crystal	space group	system	functional	bulk modulus [GPa]	experimental value
Ba2 O3	#109	-	MACE-MPA-0 (machine-learned potential)	57	-
Ag	Fm-3m	-	GGA-PBEsol	120	bulk modulus 104 GPa (fcc, 293 K, adiabatic)
ScNbP2I2	Pm	-	PBE+D3(BJ)	23	-
Al2 As3 Bi2 In3	#160	-	PET-OMat-S (machine-learned potential)	43	-
P1 Y1	#216	-	PET-MAD-S 1.6 (machine-learned potential)	58	-
MgCdHgSe3	P3m1	-	GGA-PBEsol	50	-
N3 Nb1 Ti2	#71	-	MACE-MPA-0 (machine-learned potential)	268	-
rock-salt SrS	-	-	SevenNet-l3i5 (machine-learned potential)	48	bulk modulus 58 GPa
Cs2Sc2SO3	R-3m	-	SevenNet-0 (machine-learned potential)	47	-
Ge2 Ni1 Ru1	#4	-	MACE-MPA-0 (machine-learned potential)	141	-
TaV3C4	Pm-3m	-	AM05	329	-
Ge1 Mg1 N2	#160	-	PET-OMAD-S (machine-learned potential)	137	-
Ga1 N2 Y1	#115	-	PBE+D3(BJ)	133	-
Ag3 Ni1	#221	on the lattice of PtAg3	PET-OMat-S (machine-learned potential)	74	-
ordered Sn$_{2.25}$Si$_{0.75}$O$_{4}$	#21	-	MACE-MPA-0 (machine-learned potential)	69	-
Al3P2As	Imm2	-	GFN1-xTB (tight binding)	69	-
As1 Ce1 Cr1 S1	#129	-	PET-OMat-S (machine-learned potential)	40	-
SnSi5	P3m1	-	DFT-LDA	83	-
ZnCd3Te4	P-43m	-	Stillinger-Weber (force field)	45	-
S4 Sn1 Ti1	#156	-	MACE-MPA-0+D3(BJ) (machine-learned potential)	46	-
Ba1 Ca2 F6	#164	-	PET-MAD-S 1.6 (machine-learned potential)	74	-
Ga3AlAs3Bi	Pm	-	PET-OMat-S (machine-learned potential)	51	-
Al1 Co1 Ir1 Ta1	#99	-	SevenNet-0 (machine-learned potential)	293	-
Cu	Fm-3m	-	EAM (force field)	138	bulk modulus 137 GPa (fcc, 298 K)
Al1 As1 B2 Sb2	#156	-	MACE-MPA-0 (machine-learned potential)	92	-
AlSb	F-43m	on the lattice of GaSb	r²SCAN	62	unstrained AlSb (zincblende, F-43m): bulk modulus 57 GPa (EDXD)
Ru1 Ti1	#221	on the lattice of ZrRu	GGA-PBE	87	-
CuCo2BiO4	C2/m	-	MACE-MPA-0 (machine-learned potential)	99	-
C2 Si1 Ti1	#156	-	GGA-PBE	180	-
ε-FeSi	-	-	GGA-PBEsol	238	bulk modulus 176 GPa (B20, single crystal, single-crystal X-ray diffraction)
Zr4C3N	Pm-3m	-	PET-OMat-S (machine-learned potential)	219	-
Fe3Ir3AsP2	Pm	-	MACE-MPA-0 (machine-learned potential)	204	-